DFT results

With r²SCAN+D3(BJ), we obtain for W3MoSe6Te2 [Pmm2] a heat of formation of -0.50 eV atom⁻¹.
With LDA, we obtain for CaCoO8S2 [C2/m] (FM configuration) a volume per atom of 11.5 Å^3/atom.
With HSE06, we obtain for Ti2PtCuAl2 [P-6m2] (-0.8% uniaxial strain along [1-100]) a theoretical band gap Eg of 0.00 eV.
Calculations on Au5Mo3 [Cmmm] with PBEsol yield a volume per atom of 16.3 Å^3/atom.
Calculations on Fe2HfO [Cmmm] (120° spin spiral) with PBEsol yield an average nearest-neighbor distance of 2.092 Å.
With HSE06, we obtain for MnPS3 [C2/m] a theoretical lowest direct band-gap energy E_dir of 3.069 eV and a highest spin moment of any atom of 4.461 μ_B. When it is measured, the band gap is 3.0 eV and the ordered moment is 4.43 μB (monoclinic layered, antiferromagnetic, for Mn, neutron powder diffraction).
Calculations on MgSr [Pm-3m] with LDA yield a density of states N(E) averaged over approximately EF ± 0.2 eV of 0.816 states/eV per atom, an avg. Fermi velocity vF of 4.642 10⁵ m/s, a modulus of rigidity (Hill average) of 14.18 GPa, a Young's modulus E in the Hill approximation of 35.35 GPa, an elastic stiffness coefficient c11 of 32.56 GPa and an elastic stiffness coefficient c12 of 18.54 GPa.
With HISS, we obtain for Al2Fe9Pt [P-3m1] a theoretical band gap Eg of 0.00 eV.
With PBEsol, we obtain for Ag7Pb3 [C2/m] (at 2.5 GPa) a volume per atom of 19.4 Å^3/atom.
With HSE12s+SOC, we obtain for Sc6AsP2Sb3 [C2/m] (-0.5% biaxial strain in the (010) plane) a theoretical band gap Eg of 0.00 eV.
With DD-r²SCANH, we obtain for BN [P-6m2] (+3% [1-100] uniaxial strain) a theoretical band gap Eg of 6.47 eV. In experiments on unstrained BN (P-6m2), the optical gap is 6.04 eV (deep-UV cryogenic micro-photoluminescence of the exciton).
Calculations on As2CuLaNaNi [P-6m2] (+1.6% equibiaxial strain in (0001), other strain components zero) with PET-OMat-S (machine-learned potential) yield a strain energy Es of 6.058 meV per atom and an average of the two in-plane principal stresses (tension taken as positive) of 2.821 GPa.
With r2SCAN, we obtain for SrAg4Zn [P-6m2] (+2% biaxial strain in the (0001) plane) a lattice strain Δd/d0 of the (0001) planes of -1.602 %.
Calculations on GaBP2 [P-4m2] with PBEsol yield an incompressibility of 118 GPa.
With SOGGA11, we obtain for Mn2MoNiO6 [R3] (pressure: 6 GPa) a net spin moment of 0.77 Bohr magnetons per atom.
Calculations on ordered Ge1.5Si1.5N4 [R3] (-0.75% (0001) biaxial strain) with DD-r²SCANH yield a theoretical band gap Eg of 5.32 eV.
Calculations on AuCs4H3 [Fmmm] (Fmm2 configuration) with r2SCAN yield a theoretical band gap Eg of 1.98 eV.
Calculations on C2Fe4SeSn [P-6m2] with SevenNet-0 (machine-learned potential) yield a volume per atom of 12.0 Å^3/atom.
Calculations on ordered Al0.75Ga0.25PS3Se [P1] (-1% (001) biaxial strain) with r2SCAN yield a longest center-to-vertex distance in the Al coordination polyhedron of 2.394 Å and a lattice strain Δd/d0 of the (001) planes of 0.830 %.
With LDA, we obtain for Al3LaPd2RhY2 [Amm2] (with the lattice vectors of LaY2RhPd2Sn3) a density of states N(E) averaged over approximately EF ± 0.2 eV of 0.723 states/eV per atom.
With SevenNet-0 (machine-learned potential), we obtain for Co3FeZn4 [P4/mmm] (+3% (001) biaxial strain) a volume per atom of 12.2 Å^3/atom.
With rev-vdW-DF2, we obtain for In5S4SbTe5 [P3m1] (with the lattice vectors of Bi5SbS4Te5) a density of states N(E) averaged over approximately EF ± 0.4 eV of 0.364 states/eV per atom.
With HSEsol, we obtain for ordered Ba2Sn0.75Ge0.25P2 [P1] (-0.8% (001) biaxial strain) a theoretical lowest direct band-gap energy E_dir of 0.857 eV.
Calculations on HfTi2O6 [C2/m] with mBEEF (remark: doubtful: it includes the strain energy of another functional's geometry) yield a heat of formation of -3.44 eV atom⁻¹.